Calculated properties

ThOPo [P4/nmm] / DFT-LDA (remark: doubtful: it includes the strain energy of another functional's geometry) / heat of formation -2.66 eV atom⁻¹
monoclinic LaNbO4 [P21], point defect V_{La}⁰, supercell of 24 atoms / r2SCAN meta-GGA / total spin magnetic moment of the cell 3 μB / max. atomic spin moment m_s 0.749 μB
monoclinic CaMnCl6 [C2] / HISS / electron effective mass m* 1.34 m_e
monoclinic ordered Mg0.25Zn0.75S [Cm], point defect Hg_{Zn} (site 1 of 3), substituted fraction x = 1/12 / RS-DDH / computed widest band gap in the vicinity of the Fermi level 3.500 eV / computed energy separation between the highest filled and lowest empty states 3.500 eV [measured: Mg0.25Zn0.75S (alloy, P63mc): band gap 3.95 eV (film, 300 K, optical transmission)]
monoclinic PdPt3O2Cl4 [C2/m] / BLYP (remark: doubtful: it includes the strain energy of another functional's geometry) / Pd2OCl2–Pt2OCl2 mixing energy (I41/amd endmembers as reference) -4.744 meV per atom
La2RhSi3 [P6/mmm], Ga substituting for Si, 1 in 12 / DFT-LDA (remark: doubtful: it includes the strain energy of another functional's geometry) / substitution energy E_sub 0.53 eV
monoclinic Rb2Li2ThO4 [C2/m], point defect F_{O} (4-fold site), substituted fraction x = 1/16 / r2SCAN meta-GGA / substitution energy E_sub 0.99 eV
orthorhombic ordered Zr0.5Ti2.5GaC [Amm2] / HSE06 hybrid DFT / computed band-gap energy 0.00 eV
cubic RhNiAuIn [F-43m], point defect V_{Au}⁰, supercell of 32 atoms / HSE06 hybrid DFT / DOS near E_F (about ±0.4 eV) 0.320 states/eV per atom
orthorhombic ordered Ta0.5Nb0.5W3 [Imm2], (100) surface plane, 7.9 Å thick layer / r2SCAN meta-GGA / average nearest-neighbor distance 2.607 Å / film thickness (nucleus to nucleus) 6.466 Å / minimum nearest-neighbour distance 2.492 Å
Co7Pd3 [P-6m2], Fe substituting for Co (site 3 of 4), 14.3% Fe / PBEsol+DMFT / maximum long-time d-shell magnetic moment in the paramagnetic phase 2.622 μB / max. d-shell μ_inst 2.805 μB
BaPb3SeS3 [I4/mmm] / DFT (PBEsol) / heat of formation -0.92 eV atom⁻¹
orthorhombic Mo2Co3Si4 [Imm2] / PBEsol+DMFT / maximum long-time d-shell magnetic moment in the paramagnetic phase 0.167 μB / max. d-shell μ_inst 1.765 μB / quasiparticle mass renormalisation 1.182
SrZrSb2O8 [Cmmm] / HSE06 hybrid DFT / ρ_calc 5.758 g/cc / average nearest-neighbor distance 2.021 Å / a 6.806 Å / lattice constant b 7.205 Å / c-axis length 6.473 Å / mean separation ⟨d⟩ between antimony and its 4 closest neighbors 1.984 Å
monoclinic ordered SiS0.5Se1.5 [Cm], point defect Sb_{Si}, Sb doping level: 25% / rMS-RPBEl / total spin magnetic moment of the cell 1 μB / max. atomic spin moment m_s 0.228 μB
orthorhombic Ta2O5 [Cmmm], point defect Ir_{Ta}, substituted fraction x = 1/8 / SevenNet-l3i5 (machine-learned potential) / substitution energy E_sub 8.47 eV